Computed values

compound; space group; case; theory; remark; result; lab value
MgZnO2; I4_1/amd; under uniaxial strain of -1.6% in the [001] direction; DFT-r2SCAN; -; V/N 9 A^3/atom; -
RuAsTe; P21/c; -; DFT-r2SCAN; -; formation energy -0.5 eV/atom; -
Ti3Nb3Ir2; Pmm2; -; DFT-PBEsol; -; "lowest zone-centre optic mode frequency (negative when imaginary) 118.0 cm-1; e-ph coupling constant 0.421; electronic mean free path ℓ at room temperature 4.174 nm"; -
LaPdGeN; P4/nmm; -; DFT-r2SCAN; -; V/N 18 A^3/atom; -
WC-type MoN; P-6m2; -; OFR2; -; DOS near EF (about ±0.4 eV) 0.557 states/eV per atom; -
chalcopyrite CdSnAs2; -; under uniaxial strain of +3% in the [110] direction; DFT-r2SCAN; -; "strain-induced change in total energy 5.175 meV/atom; stress along the uniaxial loading direction (positive for tension) 1.927 GPa"; -
Na2TiSe3; Imm2; -; optB88-vdW; -; V/N 30 A^3/atom; -
Rb2CsKAg4Te4; C2/m; -; DFT (LDA); -; formation energy -0.6 eV/atom; -
Al4CO4; Cmc2_1; under uniaxial strain of +2.25% in the [001] direction; DFT-HSE06; -; lowest zone-centre optic mode frequency (negative when imaginary) 159.8 cm-1; -
Li2MgCdBiSb; Pmm2; shear strain of +3.6% between the [001] and [100] directions; AM05; -; calculated minimum direct band gap 0.251 eV; -
NbPd3; Fmmm; -; MACE-MPA-0 (machine-learned potential); -; V/N 16 A^3/atom; NbPd3 (I4/mmm): volume = 14.90 Å³/atom (diffraction)
TaPt2Cu; I4/mmm; -; EAM (force field); doubtful: it relaxed to a cell whose proportions differ from the given one's by over 8%; lowest zone-centre optic mode frequency (negative when imaginary) 98.92 cm-1; -
Li4CaP2; R-3m; -; optB88-vdW; -; V/N 17 A^3/atom; -
L12 FePd3; Pm-3m; -; DFT-PBEsol; -; lowest zone-centre optic mode frequency (negative when imaginary) 136.0 cm-1; -
Zr2Fe; Cmcm; -; EAM (force field); -; V/N 18 A^3/atom; Zr2Fe (I4/mcm): volume = 19.01 Å³/atom (diffraction)
Mg2Ge2P3N; C2; -; DFT-HSE06; -; calculated electronic band gap 1.8 eV; -